1. MgAcGeBr (R-3m), under an applied pressure of 1 GPa: HSE06+D3(BJ) calculated band-gap energy 1.31 eV
2. MgSe (magnesium selenide) (P4_2/mnm), under an applied pressure of 1.5 GPa: r2SCAN0 calculated band-gap energy 4.78 eV; vs expt.: MgSe (zincblende, F-43m) at ambient pressure: band gap = 4.0 eV
3. Zr2VRh (P4/mmm): DFT-HSE06 calculated band-gap energy 0.00 eV
4. Ti2Rh4SiGe (Cmmm): HISS calculated band-gap energy 0.00 eV
5. Na2AgAsTe4 (I-4): r2SCAN+D3(BJ) calculated band-gap energy 0.56 eV
6. AgPtNiZn (I-4m2): DFT-PBEsol calculated band-gap energy 0.00 eV
7. GeSe2 (P41212): r2SCAN-L calculated band-gap energy 1.20 eV; vs expt.: GeSe2 (amorphous): optical gap = 2.2 eV (optical absorption)
8. NbRhPtZn (I-4m2): DFT-r2SCAN calculated band-gap energy 0.00 eV
9. SrZrRhAl (F-43m): mBJ calculated band-gap energy 0.50 eV
10. BaTiN2 (I-42d): DFT-HSE06 calculated band-gap energy 2.75 eV
11. B2PAs (I-42d), (100) plane strained biaxially by +1.6%: PBE0-1/3 calculated band-gap energy 2.76 eV
12. RbHgAuS2 (Cmme): WC calculated band-gap energy 1.27 eV
13. Ti3Zn2Ga (P-3m1): DFT-r2SCAN calculated band-gap energy 0.00 eV
14. AgSc2Au (Fm-3m): r2SCAN+SOC calculated band-gap energy 0.00 eV
15. ZnTiO3 (zinc metatitanate) (Cmc2_1), -1.5% axial strain in the [010] direction: DFT-r2SCAN calculated band-gap energy 2.87 eV; vs expt.: unstrained ZnTiO3 (R-3): band gap = 3.06 eV
16. YScIn2N4 (P4mm), (001) plane strained biaxially by +2%: HISS calculated band-gap energy 2.03 eV
17. zinc-blende beryllium telluride: DFT-HSE06 calculated band-gap energy 2.70 eV; vs expt.: band gap = 2.8 eV
18. In4GeBi2S (I-42m), lattice parameters set to In4GeSb2S values: BLYP calculated band-gap energy 0.00 eV
19. Sc3CoIn2 (P4/mmm), (110) plane strained biaxially by +2.4%, remaining dimensions unchanged: DFT-HSE06 calculated band-gap energy 0.00 eV
20. manganese aluminium boride MAB phase (Cmmm), (001) plane strained biaxially by +3%, remaining dimensions unchanged: r2SCAN+rVV10 calculated band-gap energy 0.00 eV; vs expt.: unstrained Mn2AlB2 (Cmmm): band gap = 0 eV (metallic, no gap)
21. Sn2Ge2Se3Te (Pm), +3% axial strain in the [010] direction: DD-RSH-CAM calculated band-gap energy 0.92 eV
22. V2ZnCu (P4mm): DFT-HSE06 calculated band-gap energy 0.00 eV
23. InGa3Te2S2 (P3m1), +3.38% shear strain between [1-100] and [11-20]: HSE12s calculated band-gap energy 0.49 eV
24. YAu2Al3 (P6/mmm): MGGAC calculated band-gap energy 0.00 eV
25. MgBi4O8 (P-1): OFR2 calculated band-gap energy 0.88 eV
26. SbNTe (P2_1/c), (001) plane strained biaxially by +1%: rVV10 (remark: doubtful: the cells may differ in a second way, such as a distortion that only some of them made, so their differences needn't come from the stated change) calculated band-gap energy 0.74 eV
27. TiOsGa2 (F-43m), on the lattice of TiOsAl2: DFT-r2SCAN calculated band-gap energy 0.00 eV
28. Zr2CO (R-3m), on the lattice of Zr2CN: DFT (LDA) calculated band-gap energy 0.00 eV
29. Cs2SnCd2Te4 (C2/m), lattice parameters set to Rb2SnCd2Te4 values: DSH calculated band-gap energy 1.70 eV
30. CdZnS2 (P-4m2): DSH calculated band-gap energy 2.96 eV
31. Li2ZnSiS2Se2 (C2): DD-RSH-CAM calculated band-gap energy 3.99 eV
32. W2Cr3Fe (Amm2), lattice parameters set to W2Cr3Mo values: optB88-vdW calculated band-gap energy 0.00 eV